formula	space group	case	functional	result	expt.
Sc4NbOs4Rh	#83	-	r2SCAN	ωp,mid/ωp,max (principal values) 0.84; flat-surface solar absorptance 45 %; visible light transmission (VLT) at 10 nm film thickness 21 %; plasmonic quality factor −ε1/ε2 at 633 nm 0.00; reflectance (633 nm) 51 %; polarization-dependent reflectance difference (633 nm) 5 points	-
ordered Mg0.25Hg0.75As4	#2	-	HSE06	theoretical Eg (direct) 0.80 eV	-
Sc3C4	#71	-	r2SCAN	enthalpy of formation -0.50 eV/atom	-
La2Y5Ac4ScO18	P21/c	-	HSE06	theoretical energy gap 6.13 eV	-
Ga	Pnnm	-	a learned potential, on a structure that the potential relaxed and DFT didn't	volume of the MLFF-optimized structure without DFT optimization 19.56 Å³ per atom; formation energy from a machine-learning potential on its own relaxed structure without DFT relaxation 0.070 eV/atom; energy relative to competing phases from a machine-learning potential, on a geometry optimized with the potential but not with DFT 70 meV per atom	Ga (Cmcm): volume = 18.68 Å³/atom (257 K, diffraction)
(0001)-oriented InSn4 surface	#191	-	r2SCAN	surface energy per unit area 0.43 J/m^2	-
Ag6Ge4Si6P12S	#217	temperature: 900, bands: hse06, carriers: holes, doping: 19	r2SCAN's bands fitted to HSE06's (with spin-orbit coupling)	E_CBM − E_VBM of the bands used (HSE06+SOC) 1.44 eV	-
Sr3Eu3Mg2Si4O16	P2/c	-	r2SCAN	rigidity modulus 63 GPa; modulus of elasticity in tension 159 GPa	-